HSE06@PBE run on α-MoCl3 (space group C2/m), sheet, 2 layers finished: ionisation energy = 5.92 eV
PBEsol run on Cu₃InO₂ (space group P2, No. 3), (100) surface plane, 4.6 Å film finished: ionisation energy = 4.46 eV
LDA run on GeO₄Si (space group Pmn2₁, No. 31), (100) surface plane, 7.0 Å film finished: ionisation energy = 7.19 eV
LAK run on AlBN₂ (space group P3m1, No. 156), (11-20) surface plane, 7.1 Å film finished: ionisation energy = 5.15 eV
PBEsol run on WMo2S6, sheet finished: ionisation energy = 5.90 eV
HSE06 run on Bi₄Sb₂Se₆Te₃, isolated sheet finished: ionisation energy = 6.07 eV
PBEsol run on GeSi₂Sn (space group R3m, No. 160), (11-20) surface plane, 4.1 Å film, hydrogen-capped finished: ionisation energy = 4.97 eV
HSE06 run on Sb₂SeTe₂, neutral vacant Sb site (next to 6 Te) in a sheet, 35-atom cell (remark: doubtful) finished: ionisation energy = 5.87 eV
r2SCAN run on AlIn₄P₃Sb₂ (space group R3m, No. 160), (11-20) surface plane, 4.3 Å film finished: ionisation energy = 5.42 eV
rev-vdW-DF2 run on I₂Mn (space group P-3m1, No. 164), isolated sheet, 2 layers (remark: not the ground state) finished: ionisation energy = 5.50 eV
rev-vdW-DF2 run on OSZr (space group P3m1, No. 156), isolated sheet, 1 layer (remark: doubtful) finished: ionisation energy = 5.01 eV
PBE run on AgCl₂Cu (space group P3m1, No. 156), (11-20) surface plane, 5.9 Å film finished: ionisation energy = 5.56 eV
LDA run on AlN₄Sc₂Y (space group R3m, No. 160), (11-20) surface plane, 6.3 Å film finished: ionisation energy = 3.73 eV
PBE run on Hf3ZrSe5S3, sheet finished: ionisation energy = 5.76 eV
LDA run on In₂S₃ (space group R-3, No. 148), (11-20) surface plane, 6.5 Å film finished: ionisation energy = 6.45 eV
PBEsol run on B1 AgCl, (001) surface plane, 16.8 Å film finished: ionisation energy = 5.59 eV [lab value: AgCl (Fm-3m): ionisation energy = 6 eV (photoemission threshold)]
r2SCAN run on CdO₂Zn (space group P3m1, No. 156), (11-20) surface plane, 6.7 Å film finished: ionisation energy = 5.86 eV
r2SCAN+D3(BJ)-ATM run on beta-GaS (space group P6₃/mmc, No. 194), isolated sheet, 2 layers finished: ionisation energy = 6.17 eV [lab value: GaS (P63/mmc): ionisation energy = 6.5 eV]
PBEsol run on orthorhombic GeSe, isolated sheet, 3 layers finished: ionisation energy = 4.56 eV [lab value: GeSe (orthorhombic (GeS-type, Pnma)): ionisation energy = 5.47 eV (photoemission)]
r2SCAN run on S₂SeTi₃ (space group Cm, No. 8), (010) surface plane, 6.5 Å film finished: ionisation energy = 3.79 eV
PBE0@PBE run on SnO2 (space group P3121), (10-10) surface, 10.6 Å film finished: ionisation energy = 9.41 eV [lab value: SnO2 (rutile, P42/mnm): ionisation energy = 8.5 eV]
vdW-DF-cx run on BiSbTe₃ (space group C2/m, No. 12), isolated sheet, 1 layer finished: ionisation energy = 5.21 eV
WC run on BP, (110) surface slab, about 10 Å thick finished: ionisation energy = 5.57 eV
LDA run on WS2 (space group P63/mmc), sheet, 1 layer finished: ionisation energy = 5.95 eV [lab value: WS2 (R3m): ionisation energy = 5.74 eV (film, 1 layer)]